L21 Co2MnGa
functional: DFT-r2SCAN
formation energy: -0.22 eV/atom
expt.: formation enthalpy = -120 kJ/mol (powder, 298 K, high-temperature direct synthesis calorimetry)